Within LAK, Sc2HfTaO (P4/mmm) (remark: doubtful: it includes the strain energy of another functional's geometry) is found to have a ΔH$_f$ of -1.10 eV atom⁻¹.
Within HSE06 hybrid DFT, CuSiO3 (Pmma) (remark: not the ground state) is found to have a calculated energy gap of 3.81 eV. When CuSiO3 (dehydrated dioptase, R-3) is measured, the band gap is 3.52 eV (powder, 300 K, UV-VIS reflectance).
Rb4HIBr2 (P2/m) was studied in N12-SX, where its volume equals 41.7 Å3/atom.
Within DFT (PBEsol), α-SnS (Pnma) (-2% biaxial strain in the (100) plane) (remark: doubtful: it relaxed to a cell whose proportions differ from the given one's by over 8%; without LO-TO splitting) is found to have a highest Γ-point phonon frequency of 270 cm^-1.